formula	symmetry	system	method	remark	result	measured
AgHf2Sb3	P-4m2	-	DFT-r2SCAN	-	calculated band-gap energy 0.00 eV	-
PbAl2ZrO6	Imm2	(010)-plane biaxial strain: -3%	DFT-PBEsol	-	V/N 10.2 Å^3/atom	-
ordered Mg7Al0.5Ga0.5	P-6m2	-	DFT-PBE	-	average DOS within approximately ±0.4 eV of the Fermi level 0.399 states/eV per atom	-
C	Fd-3m	(001)-plane biaxial strain: -2%	MACE-MPA-0 (machine-learned potential)	-	V/N 5.6 Å^3/atom	unstrained C (Fd-3m): volume = 5.67 Å³/atom (293 K, diffraction)
GaAlAsP	Cm	uniaxial strain ∥ [100]: +3%, transverse dimensions constant	DFT (LDA)	-	harmonic mean of the directional hole effective masses 0.200 mₑ	-
Ba2TiRuO6	P4/mmm	(001)-plane biaxial strain: -2%	DFT-r2SCAN	-	average DOS within approximately ±0.2 eV of the Fermi level 0.143 states/eV per atom; DOS spin polarization near E_F -36.72 %; maximum spin magnetic moment on a single atom 1.329 Bohr magnetons	-
GaAs	-	+3% shear, axes [110] and [001]	DFT-PBE	-	harmonic mean of the directional hole effective masses 0.073 mₑ	unstrained GaAs (zincblende, F-43m): hole mass = 0.45 m_e
ordered W0.5Mo0.5O3	Pm	(001)-plane biaxial strain: -2%	DFT (LDA)	doubtful	effective mass of electrons 0.46 mₑ	-